Calculated properties

Formula & Symmetry & System & Functional & Remark & Calculated band gap [eV] & measured \\
\hline
SnCa$_2$S$_3$ & P-3m1, no. 164 & - & M11 & - & 6.41 & - \\
Pb4SSe2Te & R3m & - & r2SCANh & - & 1.10 & - \\
AgAuZr$_2$ & P4/mmm, no. 123 & same cell size and shape as Zr$_2$AuZn & HSE & - & 0.00 & - \\
Pb4S2SeTe & C2/m & - & CAM-B3LYP & - & 3.28 & - \\
W$_5$Ta & Cmmm, no. 65 & uniaxially strained by -1.2% along [001] & HSE & - & 0.00 & - \\
Ga$_2$MgSe$_4$ & I-42m, no. 121 & - & LDA & - & 0.99 & Ga2MgSe4 (defect chalcopyrite-like, tetragonal, I-4): band gap = 2.96 eV (powder, 300 K, UV-Vis-NIR diffuse reflectance) \\
InTa$_3$ & Cmmm, no. 65 & - & r2SCAN+SOC & - & 0.00 & - \\
Al$_5$Cu & C2/m, no. 12 & - & HSE & - & 0.00 & - \\
Al$_3$P$_2$Sb & I-4m2, no. 119 & uniaxially strained by +1% along [001] & GW (G0W0 from r2SCAN) & - & 1.70 & - \\
La2GaAl2Ge & Amm2 & - & HISS & - & 0.00 & - \\
Pt$_3$PdBa$_4$Te$_4$ & C2, no. 5 & - & HISS & doubtful & 0.64 & - \\
ZnBa$_2$SeO$_6$ & Fm-3m, no. 225 & - & MN15 & - & 4.07 & - \\
Pd2AuAl3 & P4/mmm & - & HSE12s & - & 0.00 & - \\
Al$_2$Au$_2$Se$_3$S & Pm, no. 6 & - & LDA & - & 1.48 & - \\
NbZrSr$_2$O$_6$ & Pm, no. 6 & same cell size and shape as Sr$_2$ZrTiO$_6$ & vdW-DF3-opt2 & - & 0.00 & - \\
SiP & C2/m, no. 12 & +3% [010] uniaxial strain, lateral dimensions fixed & LDA & - & 0.68 & unstrained SiP (Cmc21): band gap = 1.71 eV \\
ordered Mg$_{0.5}$Zn$_{0.5}$O & P-6m2, no. 187 & - & CAM-B3LYP & - & 6.06 & Mg0.5Zn0.5O (alloy, P63mc): band gap = 4.5 eV (film) \\
Ag2HgGeS2Se2 & Fmm2 & - & MVS & - & 0.88 & - \\
NbWS$_2$Se$_2$ & R3m, no. 160 & - & HSE & - & 0.00 & - \\
Cu$_2$Ge$_4$SbAs$_5$ & Cm, no. 8 & - & HSE & - & 0.00 & - \\
Al$_3$Ga$_5$Sb$_4$As$_4$ & Amm2, no. 38 & uniaxially strained by -1.5% along [100] & B1WC & - & 0.90 & - \\
GaCd$_2$NaS$_4$ & I-42m, no. 121 & - & rVV10 & - & 1.51 & - \\
AgNaF$_2$ & P2$_1$/m, no. 11 & uniaxially strained by +1% along [100] & PBEsol+D3(BJ)+SOC & - & 0.68 & - \\
ordered AlAs$_{0.5}$Sb$_{0.5}$ & R3m, no. 160 & - & LDA & - & 0.32 & - \\